First-principles data

Al5AsSb4 in R3m / r2SCAN (remark: without LO-TO splitting) / highest zone-center phonon: 361 cm⁻¹
Pd₂AuZn₃ in No. 123, at a pressure of 2.5 GPa / PET-MAD-S 1.6 (machine-learned potential) (remark: without LO-TO splitting) / highest zone-center phonon: 203 cm⁻¹
Nb₇Pt in No. 139, in the V₇Pt lattice / HSE06 (remark: without LO-TO splitting) / highest zone-center phonon: 360 cm⁻¹
TiAg3 in P63/mmc, +1% biaxial strain in the (0001) plane / r2SCAN (remark: doubtful; without LO-TO splitting) / highest zone-center phonon: 204 cm⁻¹
Ni₂CuIn in No. 123 / PBEsol (remark: without LO-TO splitting) / highest zone-center phonon: 250 cm⁻¹
Ti2Os3P2 in R3m / PBEsol (remark: without LO-TO splitting) / highest zone-center phonon: 332 cm⁻¹
pyrite PtP₂ / r2SCAN (remark: without LO-TO splitting) / highest zone-center phonon: 506 cm⁻¹
In₂AlN₃ in No. 42 / PBEsol (remark: without LO-TO splitting) / highest zone-center phonon: 680 cm⁻¹
hcp Cd / PET-OMat-S (machine-learned potential) (remark: doubtful: it relaxed to a cell whose proportions differ from the given one's by over 8%; without LO-TO splitting) / highest zone-center phonon: 101 cm⁻¹
ZrV₂S₂Se₄ in No. 5 / rVV10 (remark: without LO-TO splitting) / highest zone-center phonon: 322 cm⁻¹
XA-type Fe₂CoSi / PBEsol (remark: without LO-TO splitting) / highest zone-center phonon: 341 cm⁻¹
WC-type RuB, biaxially strained by -1% in the (10-10) plane / HSE06 (remark: without LO-TO splitting) / highest zone-center phonon: 571 cm⁻¹
β-BeO, under uniaxial strain of -1% in the [110] direction / PET-MAD-S 1.6 (machine-learned potential) (remark: without LO-TO splitting) / highest zone-center phonon: 996 cm⁻¹; vs experiment: unstrained BeO (bromellite, P63mc): highest zone-centre phonon = 1097 cm⁻¹ (Raman)
In₃Ga₄P₆As in No. 160 / r2SCAN (remark: without LO-TO splitting) / highest zone-center phonon: 380 cm⁻¹
CdS in No. 160 / PBEsol (remark: without LO-TO splitting) / highest zone-center phonon: 296 cm⁻¹; vs experiment: CdS (F-43m): highest zone-centre phonon = 246 cm⁻¹ (film, 4.1 nm, 100 K, in situ resonant Raman)
Bi₂GeO₅ in No. 36, biaxially strained by +1% in the (001) plane / PBEsol (remark: without LO-TO splitting) / highest zone-center phonon: 797 cm⁻¹
Mg₂CdZnTe₄ in No. 156 / PBEsol (remark: without LO-TO splitting) / highest zone-center phonon: 277 cm⁻¹
Cr₃W₅ in No. 229 / HSE06 (remark: without LO-TO splitting) / highest zone-center phonon: 319 cm⁻¹
Cd₂HgSe₃ in No. 44 / PET-OMat-S (machine-learned potential) (remark: without LO-TO splitting) / highest zone-center phonon: 176 cm⁻¹
MgZr₄Cu in No. 123 / SevenNet-l3i5 (machine-learned potential) (remark: without LO-TO splitting) / highest zone-center phonon: 225 cm⁻¹
Zr2Co2FeNi in C2/m, on the lattice of Zr2Co2NiPd / SevenNet-0 (machine-learned potential) (remark: without LO-TO splitting) / highest zone-center phonon: 236 cm⁻¹
HgCd₃O₄ in No. 47, under uniaxial strain of -1.5% in the [010] direction / PBEsol (remark: without LO-TO splitting) / highest zone-center phonon: 397 cm⁻¹
Sn2Pt2S7Te in Cm, +1.8% shear strain between [001] and [010] / PBEsol (remark: without LO-TO splitting) / highest zone-center phonon: 333 cm⁻¹
La₆AsP₃Se₂ in No. 5, under biaxial strain of +2.4% in the (100) plane, other dimensions fixed / r2SCAN (remark: without LO-TO splitting) / highest zone-center phonon: 243 cm⁻¹